Simulation summary

- RuFeIr3 (space group C2/m): HSEsol computed energy band gap 0.00 eV
- orthorhombic Ba4PBr5 (space group Immm): DFT (r2SCAN) E_f -2.33 eV atom⁻¹
- cubic NiIrScY (space group F-43m), (110)-oriented surface, 11.6 Å thick film: DFT (r2SCAN) electronic density of states near the Fermi level (within about 0.2 eV) 0.551 states/eV per atom
- Li6FeCl8 (space group Fm-3m), Br substituting for Cl (6-fold site), 6.25% Br: DFT (PBEsol) near-E_F spin polarization -100 %, total spin magnetic moment of the cell 7.999 Bohr magnetons, largest on-site spin moment 3.477 Bohr magnetons
- Ti2Mo6Al (space group C2/m), (100) surface, 12.1 Å film: MACE-MPA-0 (machine-learned potential) surface energy 3.10 J m⁻²
- tetragonal AgPt6Hf (space group P4/mmm), neutral Ag-on-Hf antisite (Ag_Hf), 32-atom host supercell: DFT (r2SCAN) electronic density of states near the Fermi level (within about 0.4 eV) 0.797 states/eV per atom
- Mg3SSe2 (space group Immm), (100) surface, 7.6 Å film: EV93 valence band maximum below the vacuum level 4.86 eV
- rhombohedral Sn2In2AuSb (space group R-3m), (11-20)-oriented surface, 8.1 Å thick film: PET-OMat-S (machine-learned potential) surface energy 0.32 J m⁻²
- cubic BaPo (space group Fm-3m), (110)-oriented surface, 12.5 Å thick film: sX-LDA electron affinity (EA) 2.84 eV
- monoclinic Bi4Li4SeS3 (space group Cm): SOGGA excess enthalpy over a mechanical mixture of P21/m LiBiS and P21/m LiBiSe -0.261 meV atom⁻¹
- TeO2 (space group Ima2), (100) surface, 10.4 Å film: LAK (remark: doubtful: the cells may differ in a second way, such as a distortion that only some of them made, so their differences needn't come from the stated change) computed E_g^dir 3.087 eV [experiment: bulk TeO2 (alpha-TeO2 (paratellurite), P41212): smallest direct gap = 3.79 eV (powder, diffuse reflectance spectroscopy)]
- trigonal AlGa3NP3 (space group P3m1), neutral Al-on-Ga antisite (Al_Ga) (next to 3 N and 1 P), 32-atom supercell, referenced to the pure elements: BEEF-vdW (remark: doubtful: it includes the strain energy of another functional's geometry) formation enthalpy -1.12 eV
- hexagonal AlPtZr (space group P-62m): DFT (PBEsol) electronic density of states near the Fermi level (within about 0.4 eV) 0.605 states/eV per atom
- orthorhombic ordered Ga0.6Al0.4P (space group Imm2): hybrid DFT (HSE06) E_f -0.60 eV atom⁻¹
- La4YIn5 (space group P4/mmm): r2SCAN+SOC electronic density of states near the Fermi level (within about 0.2 eV) 0.497 states/eV per atom
- cubic WVNb2 (space group Fm-3m), (110)-oriented surface, 9.0 Å thick film: r2SCAN+SOC E_vac − E_F 4.64 eV
- orthorhombic Mo4N3 (space group Imm2): DFT (r2SCAN) E_f -0.47 eV atom⁻¹
- Ti2Ru3IrAl2 (space group P4/mmm), neutral Ti-on-Ru antisite (next to 8 Ti), 32-atom cell, from the pure elements: DFT (LDA) (remark: doubtful: it includes the strain energy of another functional's geometry) formation enthalpy 1.62 eV
- cubic IrTi3 (space group Fm-3m), (110)-oriented surface, 6.6 Å thick film: DFT (PBEsol) surface energy 2.22 J m⁻²
- hexagonal Ag5Eu (space group P6/mmm), La replacing Eu (La_Eu), 1 out of 6: DFT (PBEsol) substitution energy 0.14 eV
- ScPtAgZn (space group F-43m), (110) surface, 6.8 Å film: DFT (r2SCAN) computed energy band gap 0.00 eV
- cubic CrLaF6 (space group Fm-3m), neutral Cu at an interstitial site (Cu_i), 32-atom host supercell: hybrid DFT (HSE06) largest atomic shift in the host crystal 0.064 Å
- monoclinic Co4Rh2Ir (space group C2/m), (100)-oriented surface, 4.2 Å thick film: DFT (r2SCAN) net magnetization 1.46 μB per atom
- tetragonal SnNb2 (space group I4/mmm), (001)-oriented surface, 18.1 Å thick film: DFT (r2SCAN) electronic density of states near the Fermi level (within about 0.2 eV) 0.801 states/eV per atom
- tetragonal LaMg4Ba3 (space group P4/mmm): HSEsol electronic density of states near the Fermi level (within about 0.2 eV) 0.692 states/eV per atom
- tetragonal Al3Nb5 (space group I4/mcm), (101)-oriented surface, 9.1 Å thick film: DFT (PBEsol) computed energy band gap 0.00 eV
- monoclinic Ge3S2Se (space group P2_1/m), P replacing S (P_S) (site 2 of 2), 1 out of 8: r2SCAN+rVV10 substitution energy 1.06 eV
- rhombohedral MgPSe3 (space group R-3), 2D form, 2 layers thick: optB86b-vdW electron affinity (EA) 3.92 eV
- tetragonal PdLaSb2 (space group P4/nmm): DFT (PBEsol) average volume per atom 24.8 Å³ per atom
- rhombohedral Cu2YMg2Ge2 (space group R-3m): DFT (PBEsol) C33 110.0 GPa, C44 55.64 GPa, Poisson's ratio (Hill) 0.209, v_L (polycrystal) 5.271 km s⁻¹, speed of sound (shear waves, polycrystal) 3.196 km s⁻¹, Debye characteristic temperature from elastic data 404.8 K
- rhombohedral Ga2CaB2O7 (space group R-3c): BEEF-vdW computed energy band gap 4.02 eV
- ZrNb2C2 (space group Immm), (100) surface, 9.7 Å film: BEEF-vdW (remark: doubtful: it includes the strain energy of another functional's geometry) surface energy 3.11 J m⁻²